Simulation summary

| Formula | Symmetry | Case | Theory | Remark | Result | experimental value |
|---|---|---|---|---|---|---|
| ZrSnSe4 | - | sheet, +1.2% uniaxial strain in its plane, at right angles to a shortest lattice vector | DFT (LDA) | - | electronic DOS in a window of about ±0.2 eV centered on the Fermi energy 0.194 states/eV per atom; total energy per atom referenced to zero strain 0.764 meV atom⁻¹; uniaxial stress (tension positive) 0.625 N/m | - |
| Ga<sub>3</sub>AlP<sub>4</sub> | Pmm2, #25 | - | DFT-PBE | - | mean atomic volume 20.9 Å3/atom | - |
| Sc2InGaO6 | R3 | +1.5% biaxial strain in the (0001) plane | DFT-HSE06 | - | computed E<sub>g</sub>^dir 4.752 eV | - |
| K2PdF4 | P4/mmm | - | PET-MAD-S 1.6 (machine-learned potential) | - | lowest optical-branch frequency at the BZ center (negative for an imaginary mode) 112.5 cm-1 | - |
| TiV<sub>3</sub>Co<sub>4</sub>Si<sub>4</sub> | Pm, #6 | - | DFT-PBE | - | electronic DOS in a window of about ±0.4 eV centered on the Fermi energy 0.750 states/eV per atom | - |
| B2NP | P-6m2 | - | rev-vdW-DF2 | - | B<sub>0</sub> 89 GPa | - |
| GaAl<sub>3</sub>O<sub>6</sub> | R-3, #148 | biaxial ε<sub>∥</sub> = +1%, (0001) plane | MACE-MPA-0+D3(BJ) (machine-learned potential) | - | total energy per atom referenced to zero strain 3.133 meV atom⁻¹; average in-plane stress (tensile positive) 5.297 GPa | - |
| Ba3Ti2SnO9 | Cmm2 | +1.2% uniaxial strain along [010] | rigid-ion Morse (force field) | doubtful | total energy per atom referenced to zero strain 1.419 meV atom⁻¹; longitudinal stress in uniaxial tension (+) or compression (−) 2.837 GPa | - |
| KCaZrTaO<sub>6</sub> | F-43m, #216 | 6 GPa | SevenNet-l3i5 (machine-learned potential) | - | mean atomic volume 13.3 Å3/atom | - |
| Al<sub>2</sub>B<sub>3</sub>N<sub>2</sub>P<sub>3</sub> | Cm, #8 | uniaxially strained by -1.5% along [010] | DFT (LDA) | doubtful | total energy per atom referenced to zero strain 2.739 meV atom⁻¹ | - |
| rhombohedral GeTe | - | biaxial ε<sub>∥</sub> = -0.8%, (10-10) plane | PET-OMAD-S (machine-learned potential) | - | mean atomic volume 25.9 Å3/atom | unstrained GeTe (Fm-3m): volume = 26.81 Å³/atom (diffraction) |
| MoAg | Pm-3m, #221 | - | DFT-r2SCAN | - | lattice parameter along the a axis 3.200 angstrom; ρ<sub>calc</sub> 10.33 g/cm^3; ⟨d<sub>NN</sub>⟩ 2.771 angstrom | - |